First-principles data

| crystal | space group | case | method | remark | computed energy band gap [eV] | measured |
|---|---|---|---|---|---|---|
| Ba2GaNbO6 | P4/mmm | - | evGW0@PBEsol | - | 2.70 | - |
| Ga2S2Te | I41md | -0.5% uniaxial strain along [100] | hybrid DFT (HSE06) | - | 3.07 | - |
| TeSe | F-43m | - | DFT-PBEsol | - | 0.00 | Se0.5Te0.5 (alloy, P3121): optical gap = 0.75 eV (approximate, nominal composition, optical absorption) |
| Sn2SiSe3S | Cc | - | DFT-PBEsol | - | 0.87 | - |
| ordered In0.75Ga0.125Al0.125N | P3m1 | +1.2% biaxial strain in the (0001) plane | HSE06@PBE | - | 1.24 | - |
| C6H9NO4S | P21/c | at 2 GPa | HSEsol | - | 4.73 | - |
| C22H10Cl4N2 | P-1 | at 2 GPa | HSE06+D3(BJ) | - | 2.00 | - |
| Sr2Zn3Al5 | P-4m2 | +3% biaxial strain in the (110) plane | hybrid DFT (HSE06) | - | 0.00 | - |
| ordered PtS1.6Se0.4 | P-3m1 | - | HSE06+D3 | - | 1.15 | - |
| rhombohedral BaBiO3 | R-3 | - | DFT-PBEsol | doubtful: the gap is so narrow that the bands may be crossed or inverted | 0.06 | - |
| Sn4AtI7 | Cm | on the lattice of Pb4AtI7 | SCAN+rVV10 | - | 1.90 | - |
| YHCl2 | P63/mmc | +1% uniaxial strain along [1-100] | GLLB-SC | - | 6.93 | - |
| ordered Rb0.5K0.5Br0.5I0.5 | P4/mmm | +0.8% biaxial strain in the (110) plane | PBE0@PBE | - | 5.85 | - |
| L12 Pt3Sn | Pm-3m | +2% uniaxial strain along [111], other dimensions held | AM05 | - | 0.00 | - |
| SrIn2O4 | R-3m | on the lattice of SrBi2O4 | DFT-PBEsol | - | 0.61 | SrIn2O4 (Pnma): optical gap = 3.8 eV (from a Tauc plot, at an unstated temperature, by diffuse reflectance, on a powder) |
| CdZn2S2Se | R3m | - | DFT (r2SCAN) | - | 1.21 | - |
| ordered ZnSe0.25S0.25Te0.5 | C2 | - | hybrid DFT (HSE06) | - | 2.28 | - |
| SrRuAl2 | Cmcm | - | PBEsol+DMFT | - | 0.00 | - |
| HfTi3CN2 | P1 | -2.4% uniaxial strain along [100] | hybrid DFT (HSE06) | - | 0.00 | - |
| C8H4Cr2O8P2 | Cmce | - | r²SCAN0 | - | 4.09 | - |
| Hf3Ge2SiN8 | R3m | - | DFT-PBEsol | - | 0.00 | - |
| ordered K0.5Rb2.5CuBr2 | C2/m | on the lattice of KRb5Au2Br4 | hybrid DFT (HSE06) | - | 2.57 | - |
| CrIn2Se2S2 | Imma | spins alternating (110) planes | hybrid DFT (HSE06) | - | 0.00 | - |
| MgSn2As2 | Cmc21 | +2% uniaxial strain along [100] | WC | - | 0.00 | - |
| TaMo3O8 | R-3 | on the lattice of TaRu3O8 | hybrid DFT (HSE06) | - | 0.00 | - |
| C6H18Cr2N12 | R-3 | at 4 GPa | r²SCAN+rVV10 | - | 2.39 | - |
| LiLu2FeO6 | R-3 | spins parallel | r²SCANh | - | 2.12 | - |
| PbGe2Te3 | P21/m | - | vdW-DF2 | doubtful: so small a gap may close between the k-points | 0.02 | - |
| LaAg3O4 | Pm-3n | - | HSE12s | - | 0.00 | - |
| SiS | Imma | - | r²SCAN+rVV10 | - | 0.36 | - |
| V6PdPt | Pm-3 | - | DFT-PBEsol | - | 0.00 | - |
| CrCo3Sb4 | P-3m1 | spins up-up-down | DFT-PBEsol | - | 0.00 | - |